At the r2SCAN+rVV10 with independent particles and HSE06's gap, at long wavelengths level, magnesium indium telluride [I$\bar{4}$, no. 82] shows a zero-frequency birefringence at the independent-particle level of 0.021 and an independent-particle refractive index in the long-wavelength limit of 2.76.
According to r2SCAN+U with independent particles and r2SCAN+U's gap, at long wavelengths, NiAs$_2$O$_4$ [P4$_2$/mbc, no. 135] has a zero-frequency birefringence at the independent-particle level of 0.094 and an independent-particle refractive index in the long-wavelength limit of 2.08.
At the r2SCAN with independent particles and HSE06's gap, at long wavelengths level, CaZrGeO5 [P-1] shows a zero-frequency birefringence at the independent-particle level of 0.076 and an independent-particle refractive index in the long-wavelength limit of 1.85.
At the r2SCAN with independent particles and HSE06's gap, at long wavelengths level, AsSe$_2$ [C2, no. 5] shows a zero-frequency birefringence at the independent-particle level of 0.569 and an independent-particle refractive index in the long-wavelength limit of 3.17.
According to r2SCAN with independent particles and HSE06's gap, at long wavelengths, Na$_2$Zn$_2$Se$_3$ [C2/c, no. 15] has a zero-frequency birefringence at the independent-particle level of 0.053 and an independent-particle refractive index in the long-wavelength limit of 2.26.
According to r2SCAN with independent particles and HSE06's gap, at long wavelengths, chalcopyrite zinc silicon arsenide has a zero-frequency birefringence at the independent-particle level of 0.017 and an independent-particle refractive index in the long-wavelength limit of 3.23. Experimentally, it has a refractive index of 3.1 (experimental value quoted from a compilation).
At the r2SCAN with independent particles and HSE06's gap, at long wavelengths level, indium molybdate [Pbcn, no. 60] shows a zero-frequency birefringence at the independent-particle level of 0.008 and an independent-particle refractive index in the long-wavelength limit of 1.82.
At the r2SCAN with independent particles and HSE06's gap, at long wavelengths level, CsTaSBr4 [C2] shows a zero-frequency birefringence at the independent-particle level of 0.075 and an independent-particle refractive index in the long-wavelength limit of 1.99.
According to r2SCAN+rVV10 with independent particles and HSE06's gap, at long wavelengths, InGaSe3 [P61] has a zero-frequency birefringence at the independent-particle level of 0.055 and an independent-particle refractive index in the long-wavelength limit of 2.63.
According to r2SCAN with independent particles and HSE06's gap, at long wavelengths, KTl$_3$Se$_2$ [C2/m, no. 12] has a zero-frequency birefringence at the independent-particle level of 0.343 and an independent-particle refractive index in the long-wavelength limit of 2.89.
According to r2SCAN+U with independent particles and r2SCAN+U's gap, at long wavelengths, SrNi$_4$O$_8$ [R$\bar{3}$m, no. 166] has a zero-frequency birefringence at the independent-particle level of 0.617 and an independent-particle refractive index in the long-wavelength limit of 2.72.
According to r2SCAN+U with independent particles and r2SCAN+U's gap, at long wavelengths, Ca2Cu3O5 [Cmmm] has a zero-frequency birefringence at the independent-particle level of 0.864 and an independent-particle refractive index in the long-wavelength limit of 2.52.
At the r2SCAN+rVV10 with independent particles and HSE06's gap, at long wavelengths level, CsSb$_2$S$_4$ [P$\bar{1}$, no. 2] shows a zero-frequency birefringence at the independent-particle level of 0.368 and an independent-particle refractive index in the long-wavelength limit of 2.69.
At the r2SCAN with independent particles and HSE06's gap, at long wavelengths level, BaNd$_2$S$_4$ [I$\bar{4}$2d, no. 122] shows a zero-frequency birefringence at the independent-particle level of 0.023 and an independent-particle refractive index in the long-wavelength limit of 2.57.
At the r2SCAN+U with independent particles and r2SCAN+U's gap, at long wavelengths level, Mg2MnWO6 [R3] shows a zero-frequency birefringence at the independent-particle level of 0.019 and an independent-particle refractive index in the long-wavelength limit of 2.20.
According to r2SCAN with independent particles and HSE06's gap, at long wavelengths, InGa$_2$Sb$_3$ [Cc, no. 9] has a zero-frequency birefringence at the independent-particle level of 0.007 and an independent-particle refractive index in the long-wavelength limit of 3.62.
According to an independent-particle absorption spectrum (r2SCAN, shifted to HSE06's gap), chalcopyrite CuGaS2 [I-42d] has a zero-frequency birefringence at the independent-particle level of 0.016, a difference in optical absorption threshold between polarizations of 0.13 eV, an independent-particle refractive index in the long-wavelength limit of 2.58, an IPA optical dielectric constant of 6.63 and a calculated absorption onset relative to the band gap of 0.12 eV. When it is measured, the size of the birefringence is 0.0057 (ne < no), the refractive index is 2.67 (chalcopyrite) and the electronic permittivity is 6.15 (chalcopyrite).
According to r2SCAN with independent particles and HSE06's gap, at long wavelengths, Mg$_3$ReH$_7$ [P6$_3$/mmc, no. 194] has a zero-frequency birefringence at the independent-particle level of 0.034 and an independent-particle refractive index in the long-wavelength limit of 2.16.
At the r2SCAN with independent particles and HSE06's gap, at long wavelengths level, InAlTe$_3$ [Cc, no. 9] shows a zero-frequency birefringence at the independent-particle level of 0.081 and an independent-particle refractive index in the long-wavelength limit of 2.81.
At the r2SCAN with independent particles and HSE06's gap, at long wavelengths level, gallium(III) telluride [Cc, no. 9] shows a zero-frequency birefringence at the independent-particle level of 0.068 and an independent-particle refractive index in the long-wavelength limit of 3.16.
At the r2SCAN with independent particles and HSE06's gap, at long wavelengths level, cubic scandium oxide shows a zero-frequency birefringence at the independent-particle level of 0.000 and an independent-particle refractive index in the long-wavelength limit of 1.98. Measurements on Sc2O3 (Ia-3) find a refractive index of 1.9943 (single crystal, at 589.3 nm, small-prism refractometry).
At the r2SCAN with independent particles and HSE06's gap, at long wavelengths level, rooseveltite (bismuth arsenate) shows a zero-frequency birefringence at the independent-particle level of 0.073 and an independent-particle refractive index in the long-wavelength limit of 2.05. As measured, it has a refractive index of 2.2 (rooseveltite, at 589 nm).
At the r2SCAN with independent particles and HSE06's gap, at long wavelengths level, LuAP [Pnma, no. 62] shows a zero-frequency birefringence at the independent-particle level of 0.030 and an independent-particle refractive index in the long-wavelength limit of 1.92. Experiment gives it a refractive index of 1.94 (single crystal, at 365 nm, Ce-activated).
According to r2SCAN with independent particles and HSE06's gap, at long wavelengths, LaSc(BO$_3$)$_2$ [R$\bar{3}$, no. 148] has a zero-frequency birefringence at the independent-particle level of 0.057 and an independent-particle refractive index in the long-wavelength limit of 1.79.